Crystal	Symmetry	System	Functional	Remark	Result	lab value
S1 Se1 V1	P$\bar{6}$m2	spins alternating (0001) planes	PBE+D3(BJ)	-	magnetic moment 0.02 μB per atom	-
rock-salt terbium arsenide	-	-	DFT-PBEsol	-	cell volume per atom 23.9 Å³ per atom	volume = 24.69 Å³/atom (diffraction)
Al1 Fe2 O4	R3m	-	DFT-r2SCAN	-	maximum local spin moment 3.990 μ_B	-
zinc-blende cadmium oxide	-	-	LAK	doubtful: the differences between the cells may be largely numerical noise or rounding; without LO-TO splitting	highest Γ-point phonon frequency 352 cm-1	CdO (rocksalt, Fm-3m): highest zone-centre phonon = 262 cm⁻¹ (infrared measurements)
Al10 Ni2 Tb1	Cmcm	-	DFT-PBE	-	a-axis lattice constant 8.895 Å; b 10.12 Å; lattice parameter c 9.197 Å	-
Al2 Au1 Cu1	P$\bar{3}$m1	-	PET-OMAD-S (machine-learned potential)	-	lowest Γ-point phonon frequency excluding acoustic modes (imaginary reported as negative) 99.97 cm-1	-
Ge1 Ir1 Pt1 Si1	Pmn2$_1$	-2% uniaxial strain along [010]	DFT-PBE	-	near-Fermi-level density of states (DOS, window half-width ≈ 0.2 eV) 0.145 states/eV per atom; elastic strain energy 5.661 meV per atom; σ (uniaxial, tension positive) -5.934 GPa	-
ordered Sn$_{0.5}$Si$_{0.5}$O$_2$	C2	-	DFT-PBEsol	-	a-axis lattice constant 5.252 Å; b 9.313 Å; lattice parameter c 8.905 Å; mass density 3.215 g/cm3; mean nearest-neighbour distance 1.700 Å; β angle of the conventional unit cell 90.86 degrees	-
Bi1 Br2 Cu1 I2	P2/m	at 1.5 GPa	vdW-DF-C09	-	reciprocal of the direction-averaged inverse hole effective mass 0.827 m_e	-
Au2 In1 Zr2	P4/mbm	-	PET-OMat-S (machine-learned potential)	-	cell volume per atom 20.9 Å³ per atom	-
Ge1 Mn3 Ni3 P2	P$\bar{6}$	-	DFT (LDA)	-	near-Fermi-level density of states (DOS, window half-width ≈ 0.2 eV) 0.632 states/eV per atom; electron spin polarization in an energy window around E$_F$ -55.27 %; maximum local spin moment 2.926 μ_B	-
Li1 O4 Ti3	Cmmm	at 5 GPa	DFT-PBE	-	computed bandgap 0.00 eV	-
bismuth trifluoride (BiF$_3$)	Fm$\bar{3}$m	started as P-43m	B3LYP	-	computed bandgap 6.22 eV	-
Al2 Ga1 N4 Y1	P3m1	on the lattice of InGaAl2N4	GW (G₀W₀@PBE)	-	computed direct band gap 3.543 eV	-
Co4 Ge4 Sr1 Zr1	C2/m	+1.5% biaxial strain in the (010) plane	DFT-PBEsol	-	a-axis lattice constant 10.98 Å; b 3.848 Å; lattice parameter c 7.907 Å; mass density 7.501 g/cm3; mean nearest-neighbour distance 2.436 Å; smallest first-neighbour distance of germanium 2.277 Å	-
Fe4 Pd1	I4/mmm	on the lattice of Fe4Ni	revPBE	-	magnetic moment 2.07 μB per atom	-